Q: What does DFT-HSE06 give for IrIn₆ [P4/mmm] (at 4 GPa)?
A: The calculated VBM–CBM gap is 0.00 eV.

Q: What does DFT-HSE06 give for Sr₃Al₂O₆ [I4/mmm] (ε_biax = +0.8% in the (001) plane)?
A: The calculated VBM–CBM gap is 3.61 eV.
Measurements on unstrained Sr3Al2O6 (Pa-3) find a band gap of 6.3 eV.

Task: estimate the DFT-HSE06 result for cuprite Cu₂O (ε_biax = +3% in the (111) plane).
Answer: calculated VBM–CBM gap 1.95 eV
Measurements on unstrained Cu2O (Pn-3m) find a band gap of 2.17 eV (300 K, direct).

Task: estimate the DFT (LDA) result for NiPt2Zn [P4/mmm].
Answer: calculated VBM–CBM gap 0.00 eV

Q: What does DFT-PBEsol give for TaV3O10 [P1]?
A: The calculated VBM–CBM gap is 1.80 eV.

Task: estimate the DFT-r2SCAN result for Ba₂As₂O₇ [Imma].
Answer: calculated VBM–CBM gap 0.90 eV

Task: estimate the HISS result for SrMn2C2 [I4/mmm].
Answer: calculated VBM–CBM gap 0.00 eV

Task: estimate the r2SCAN+SOC result for Pb₂SnSe₂Te [Immm].
Answer: calculated VBM–CBM gap 0.15 eV

Q: What does DFT-HSE06 give for TaMn₄Pt [F4̄3m]?
A: The calculated VBM–CBM gap is 0.00 eV.

Q: What does DFT-HSE06 give for NaMoGa₂F₆ [Fm3̄m]?
A: The calculated VBM–CBM gap is 2.33 eV.

Q: What does DFT-PBEsol give for CsAuCdSe₂ [Cmme] (ε_biax = -0.75% in the (001) plane)?
A: The calculated VBM–CBM gap is 1.64 eV.

Task: estimate the r2SCAN+D3(BJ) result for BiSeCl [P6₃mc] (cell parameters taken from BiSeBr).
Answer: calculated VBM–CBM gap 1.70 eV

Q: What does DFT-PBEsol give for WRh₂Cu [I4/mmm]?
A: The calculated VBM–CBM gap is 0.00 eV.

Q: What does GAM give for YInH₆ [R3̄m]?
A: The calculated VBM–CBM gap is 0.00 eV.

Q: What does DFT-r2SCAN give for ZnV₂O₆ [C2] (shear strain of +3.6% between the [010] and [001] directions)?
A: The calculated VBM–CBM gap is 2.97 eV.
Experiment gives unstrained ZnV2O6 (C2/m) a band gap of 2.09 eV (powder, diffuse reflectance).

Q: What does DFT-HSE06 give for Ta4GeSi [I422]?
A: The calculated VBM–CBM gap is 0.00 eV.

Task: estimate the HSE06+D3(BJ) result for AgHSe [Aem2] (remark: doubtful: it relaxed to a cell whose proportions differ from the given one's by over 8%).
Answer: calculated VBM–CBM gap 1.82 eV

Q: What does DFT-HSE06 give for In₃Al₂NSb₄ [R3m]?
A: The calculated VBM–CBM gap is 0.00 eV.

Task: estimate the DFT-HSE06 result for Nb₃Mo₅ [Fmmm].
Answer: calculated VBM–CBM gap 0.00 eV

Q: What does evGW0@r2SCAN give for K₂PtS₂ [Cmc2₁] (at 3 GPa)?
A: The calculated VBM–CBM gap is 3.01 eV.

Q: What does DFT-HSE06 give for TiCuGeSi [P4/nmm]?
A: The calculated VBM–CBM gap is 0.00 eV.

Task: estimate the DFT-PBEsol result for In4Al2PSb5 [P3m1] (+1.5% biaxial strain in the (0001) plane).
Answer: calculated VBM–CBM gap 0.00 eV

Task: estimate the DFT-HSE06 result for ordered Ga₀.₇₅Al₀.₂₅Sb₀.₇₅As₀.₂₅ [Cm].
Answer: calculated VBM–CBM gap 0.92 eV

Task: estimate the PBEsol+DMFT result for CdHgMn2Te4 [P3m1] (on the lattice of CdHgZn2Te4).
Answer: calculated VBM–CBM gap 0.81 eV